## Sn3SiO8 in P2, +1% uniaxial strain along [100]
GGA-PBE results
calculated band-gap energy: 1.5 eV

## O2 Si1 in C2/c, monoclinic, -2.25% [100] uniaxial strain, lateral dimensions fixed
GGA-PBEsol results
electron band mass: 0.54 m₀
experimental value: O2 Si1 (amorphous): electron mass = 0.5 m_e (film, tunnelling effective mass, thermally grown thin oxide, Fowler-Nordheim tunnelling)

## CoNiSi in F-43m, on the lattice of PtNiSi
LDA results
magnetization M: 0.4 μB/atom

## Mg2CdZn5Se8 in R3m, -1% biaxial strain in the (0001) plane
GGA-PBEsol results
volume: 24 Å³ per atom

## trigonal BaSi2 in P-3m1, trigonal, biaxial ε∥ = -1.5%, (0001) plane
GGA-PBE results
volume: 25 Å³ per atom
experimental value: unstrained BaSi2 (P-3m1): volume = 25.20 Å³/atom (diffraction)

## Ti2NbN3 in P-3m1
SevenNet-l3i5 (machine-learned potential) results
ΔEf: -1.5 eV/atom

## Bi3Te2O in P-3m1
PBE+D4 results
electronic density of states near the Fermi level (within about 0.4 eV): 0.338 states/eV per atom

## As in Pm-3m, cubic
r2SCAN+rVV10 results
average band velocity magnitude at EF: 16.86 10⁵ m/s

## lithium niobium selenide (Li2NbSe2) in Fmm2, orthorhombic
AM05 results
electronic density of states near the Fermi level (within about 0.4 eV): 0.650 states/eV per atom

## antiperovskite Fe3GaN, opposite spins on successive (111) layers
revPBE results
remark: doubtful: the average over energy may be far from the value at the Fermi level itself, and can even change the other way
electronic density of states near the Fermi level (within about 0.4 eV): 0.973 states/eV per atom

## magnesium cadmium zinc telluride (MgCd3Zn2Te6) in P3m1, trigonal, (0001)-plane biaxial strain: +2%, cell clamped out of plane
PBE0@PBE results
calculated band-gap energy: 2.3 eV

## intermetallic RuMo in P-6m2, hexagonal
LDA results
in-plane ρλ product: 5.327 10⁻¹⁶ Ω m²
ρ0λ along c: 7.120 10⁻¹⁶ Ω m²

## 1T-SnSe2 in P-3m1, at 2 GPa
LDA results
remark: without LO-TO splitting
ω_max(Γ): 245 cm-1

## Ge1 N4 Si1 Zn2 in Pc, monoclinic
SevenNet-0 (machine-learned potential) results
Voigt–Reuss–Hill shear modulus: 91.69 GPa
E_VRH: 234.4 GPa
Voigt-Reuss-Hill Poisson ratio ν_VRH: 0.279
longitudinal wave velocity of the polycrystalline aggregate: 7.467 km/s
transverse sound velocity vt of the polycrystalline aggregate: 4.137 km/s
ΘD (elastic): 614.4 K

## PdCo in R-3m
AM05 results
remark: not the ground state
electronic density of states near the Fermi level (within about 0.4 eV): 1.497 states/eV per atom
largest single-site spin moment (m_max): 1.931 Bohr magnetons
experimental value: PdCo (phase not stated): ordered moment = 1.97 μB (for Co, neutron diffraction)

## C1b MnPtSb
GGA-PBEsol results
volume: 19 Å³ per atom
experimental value: volume = 19.86 Å³/atom (diffraction)

## intermetallic AuCuSn8 in C222, orthorhombic, ε_[100] = +2%, uniaxial
MACE-MPA-0 (machine-learned potential) results
ΔE vs. the undeformed cell: 1.158 meV/atom
applied uniaxial stress (σ > 0 for tension): 0.725 GPa

## calcium vanadium nitride (Ca2VN3) in C2/c, monoclinic, biaxial ε∥ = +1.5%, (001) plane
GGA-PBEsol results
volume: 14 Å³ per atom
experimental value: unstrained Ca2VN3 (C2/c): volume = 14.09 Å³/atom (293 K, diffraction)

## TiZr2O6 in C222
rigid-ion Morse (force field) results
volume: 25 Å³ per atom

## strontium lead tin oxide (SrPbSn2O6) in I-42m, tetragonal, ε_[001] = -2%, uniaxial
GGA-PBE results
average lateral strain: 0.649 %

## BaSrNI in R3m
SevenNet-l3i5 (machine-learned potential) results
volume: 30 Å³ per atom

## As2 P2 Pb1 Si2 Sn1 in Cm, monoclinic, using the SnPbGe2P2As2 cell parameters
r²SCAN results
electronic density of states near the Fermi level (within about 0.4 eV): 0.262 states/eV per atom

## ordered Si0.5Ge0.5 in C2/m, monoclinic
r²SCAN results
closest interatomic contact involving silicon: 2.367 Å

## scandium ruthenium bismuth oxide (Sc2RuBiO6) in R3, rhombohedral, biaxial ε∥ = +0.75%, (0001) plane
GGA-PBE results
magnetization M: 0.1 μB/atom